crystal  space group  measured  functional  remark  volume [A^3/atom]
Ba2BiInSe5  Cmc21  volume 30.29 Å³/atom (293 K, diffraction)  LAK  -  32.6
Nb2C  Pnma  -  PBE  -  14.1
xenotime erbium orthophosphate  -  volume 11.73 Å³/atom (diffraction)  PBE0  -  11.7
antimony(V) oxide  C2/c  volume 11.37 Å³/atom (diffraction)  LDA  -  11.3
marcasite iron ditelluride  -  volume 21.44 Å³/atom (diffraction)  rVV10  -  22.2
Sr2Si5N8  Pmn21  -  PBE  -  12.4
B20 cobalt monosilicide  P213  -  PBE0  -  10.9
YNiC2  Amm2  -  MS2  -  12.0
Lu  P63/mmc  volume 29.50 Å³/atom (diffraction)  optB86b-vdW  -  27.9
cubic rubidium hexaiodotellurate  -  -  AM05  -  45.9
magnesium antimonide  P-3m1  volume 26.18 Å³/atom (diffraction)  AM05  -  25.8
cesium tin triiodide  Pnma  volume 43.59 Å³/atom (300 K, diffraction)  r2SCAN+rVV10  it relaxed far from the starting structure  45.5